Calculated properties

Calculations on LaPt in Cmcm with DFT-PBE yield a formation energy of -1.17 eV per atom. When LaPt (Cmcm) is measured, the formation enthalpy is -199 kJ/mol, or -1.03 eV/atom (298 K, high temperature calorimetry).
With LAK, we obtain for half-Heusler TiCoSb a bulk modulus of 145 GPa.
Calculations on trirutile NiTa2O6 with DFT-r2SCAN yield a formation energy of -2.70 eV per atom.
With optB86b-vdW, we obtain for LaAu2Ge2 in I4/mmm a volume of 20.9 Å³ per atom.
With DFT-PBEsol, we obtain for CsBa2SnS4Cl in P21/c a calculated band gap of 2.58 eV. Experiment gives CsBa2SnS4Cl (α, monoclinic) a band gap of 2.6 eV.
With MS2, we obtain for AuGa2 in Fm-3m a formation energy of -0.25 eV per atom.
Calculations on orthorhombic Cr7C3 with PET-OMat (a learned potential that was trained on PBE), at its own relaxed structure and not DFT's yield a volume of 9.4 Å³ per atom. In experiments on it, the volume is 9.63 Å³/atom (diffraction).
Calculations on rock-salt NaF in Fm-3m with DFT-r2SCAN yield a lattice constant a of 4.594 Å. In experiments on it, a = 4.62 Å (298 K, x-ray diffraction).
With HSE06+D3, we obtain for pyrochlore Nd2Zr2O7 a Debye temperature of 544 K. When it is measured, the Debye temperature is 514 K (pyrochlore, powder, calorimetric, heat capacity).
With MS2, we obtain for KBO2 in R-3c a volume of 14.3 Å³ per atom. As measured, it has a volume of 14.37 Å³/atom (diffraction).
With AM05, we obtain for δ-CsPbI3 in Pnma a formation energy of -1.00 eV per atom. Experiment gives it a formation enthalpy of -1.117 eV/atom (solution calorimetry in DMSO).
Calculations on Fe3Al in Fm-3m with revPBE+D3 yield a bulk modulus of 191 GPa. As measured, Fe3Al (Fm-3m) has a bulk modulus of 136 GPa (298 K, isothermal).